formula  symmetry  case  functional  remark  result  measured
rock-salt titanium nitride  No. 225  -3.6% uniaxial strain along [110]  PBEsol  -  near-Fermi-level density of states (DOS, window half-width ≈ 0.2 eV) 0.393 states/eV per atom; mean Fermi velocity ⟨v_F⟩ 7.336 10⁵ m/s; polarization-averaged intraband plasma energy 8.010 eV; direction-averaged ρλ 5.901 10⁻¹⁶ Ω m²; strain energy per atom 18.46 meV/atom; uniaxial stress σ (positive in tension) -18.06 GPa  unstrained TiN (Fm-3m): plasma energy = 7 eV
tetragonal Cd1 S2 Zn1  No. 115  +1.2% biaxial strain in the (001) plane  PBEsol  -  mean atomic volume 22.0 A^3/atom  -
LuAsO3  R-3c  -  r2SCAN  -  mean atomic volume 13.8 A^3/atom  -
rhombohedral Rb1 S2 Y1  No. 166  -  optB88-vdW  -  mean atomic volume 27.2 A^3/atom  volume = 26.95 Å³/atom (302 K, diffraction)
wurtzite zinc sulfide  No. 186  +1.6% biaxial strain in the (0001) plane, other dimensions held  Stillinger-Weber (force field)  -  strain energy per atom 4.894 meV/atom; mean in-plane stress (negative in compression) 2.392 GPa  -
PtS  P42/mmc  -  PBEsol  without LO-TO splitting  ω_max(Γ) 478 cm-1  -
δ′-niobium nitride  No. 194  +2% biaxial strain in the (0001) plane, other dimensions held  r2SCAN  -  near-Fermi-level density of states (DOS, window half-width ≈ 0.2 eV) 0.192 states/eV per atom; mean Fermi velocity ⟨v_F⟩ 4.530 10⁵ m/s; polarization-averaged intraband plasma energy 3.149 eV; intraband plasma frequency ω_p (E ∥ ab) 2.946 eV; intraband plasma frequency ω_p (E ∥ c) 3.521 eV; direction-averaged ρλ 23.98 10⁻¹⁶ Ω m²  NbN (Fm-3m): plasma energy = 7.17 eV (film, 295 K, Drude-Lorentz fit to published optical spectra), plasma energy = 8.89 eV (film, Drude-Lorentz fit to a published dielectric function), plasma energy = 9.15 eV (film, Drude-Lorentz fit to a published dielectric function)
B2 NiAl  Pm-3m  -  PBEsol  -  crystallographic density D_x 6.068 g/cm^3; mean nearest-neighbour distance 2.479 Å; cell parameter a 2.862 Å; Ni-site bond length averaged over the 8 nearest neighbours 2.479 Å  density = 5.86 g/cm³, a = 2.881 Å (B2)
RhPtRuAl3  P4mm  -  PET-OMat-S (machine-learned potential)  -  C44 96.99 GPa; ν (Hill average) 0.291; aggregate compressional wave velocity V_P 5.720 km/s; isotropic aggregate V_S 3.106 km/s; Debye temperature Θ_D from the average sound velocity 429.5 K  -
L10 NiCu  P4/mmm  -  PBEsol  -  ρ × λ parallel to the c axis 8.609 10⁻¹⁶ Ω m²  -
tetragonal Al2 Hg1 S4  No. 82  -  PBEsol  -  electron effective mass m* 0.25 m_e  -
orthorhombic niobium phosphide  No. 63  -  RPBE  -  mean atomic volume 15.6 A^3/atom  -
tetragonal Ca1 P2 Pd2  No. 139  -  LDA  -  E_form -0.94 eV/atom  -
trigonal B1 Ga1 P1 Sb1  No. 156  -  PET-OMAD-S (machine-learned potential)  -  incompressibility 87 GPa  -
In3PSb2  Imm2  -  PET-OMAD-S (machine-learned potential)  without LO-TO splitting  ω_max(Γ) 299 cm-1  -
hexagonal Cd1 Si1 Sr1  No. 187  -  PBEsol  -  E_form -0.35 eV/atom  -
AlB2-type ScB2  P6/mmm  -0.8% biaxial strain in the (10-10) plane  PBEsol  -  unit-cell parameter c 3.455 Å; crystallographic density D_x 3.803 g/cm^3; mean nearest-neighbour distance 2.027 Å; smallest first-neighbour distance of boron 1.795 Å; maximum distance from B to its first-shell neighbors 1.809 Å; lattice strain perpendicular to the (10-10) planes 0.195 %  unstrained ScB2 (AlB2 type, P6/mmm): a = 3.146, c = 3.517 Å; unstrained ScB2 (P6/mmm): density = 3.667 g/cm³ (X-ray density)
hexagonal Mo1 N2 Ta1  No. 194  -  BLYP  -  mean atomic volume 10.9 A^3/atom  -
tetragonal Mg1 O2 Zn1  No. 115  +1.6% biaxial strain in the (100) plane, other dimensions held  PW91  -  hole eff. mass (directional harmonic avg.) 0.762 m_e; strain energy per atom 4.968 meV/atom; mean in-plane stress (negative in compression) 3.822 GPa  -
rock-salt LiCl  Fm-3m  at 4 GPa  PBEsol  -  electron effective mass m* 0.42 m_e  -
tetragonal Ta1 W2  No. 139  -  PET-OMAD-S (machine-learned potential)  without LO-TO splitting  ω_max(Γ) 197 cm-1  -
B32 LiGa  -  -3% biaxial strain in the (001) plane  MACE-MPA-0 (machine-learned potential)  -  strain energy per atom 2.438 meV/atom; mean in-plane stress (negative in compression) -0.771 GPa  -
ScAlN2  R3m  +1% uniaxial strain along [1-100]  PBEsol  -  cell parameter a 3.270 Å; unit-cell parameter c 16.15 Å; crystallographic density D_x 3.352 g/cm^3; mean nearest-neighbour distance 1.949 Å; smallest first-neighbour distance of aluminum 1.896 Å; maximum distance from Al to its first-shell neighbors 1.979 Å  -
hexagonal Ba1 Li1 Sb1  No. 194  -  LDA  -  E_form -0.99 eV/atom  -
Ga2BAs2Sb  I-4m2  -  r2SCAN  -  E_form -0.01 eV/atom  -
cubic platinum  No. 225  at 20 GPa  PBEsol  -  mean atomic volume 14.2 A^3/atom  Pt (Fm-3m) at ambient pressure: volume = 15.08 Å³/atom (diffraction)
trigonal C1 N1 Nb1 V1  No. 156  -  SevenNet-l3i5 (machine-learned potential)  without LO-TO splitting  ω_max(Γ) 810 cm-1  -
cubic Mg2 Zn1  No. 225  -  PBEsol  -  crystallographic density D_x 2.900 g/cm^3; mean nearest-neighbour distance 2.768 Å; cell parameter a 6.392 Å; Zn-site bond length averaged over the 8 nearest neighbours 2.768 Å  -
CaB2SnO6  R-3  -  PBEsol  -  C33 138.2 GPa; C44 51.11 GPa; ν (Hill average) 0.290; aggregate compressional wave velocity V_P 7.013 km/s; isotropic aggregate V_S 3.811 km/s; Debye temperature Θ_D from the average sound velocity 568.7 K  -
zircon lutetium orthovanadate  -  at 9 GPa  PBEsol  -  incompressibility 190 GPa  LuVO4 (I41/amd): bulk modulus = 147 GPa (powder, high-pressure X-ray diffraction in methanol-ethanol)
hexagonal Hf1 N2 Ta1  No. 187  on the lattice of HfMoN2  r2SCAN  without LO-TO splitting  ω_max(Γ) 669 cm-1  -
trigonal S1 Te1 Zn2  No. 156  -3% biaxial strain in the (0001) plane  Stillinger-Weber (force field)  -  mean atomic volume 23.6 A^3/atom  -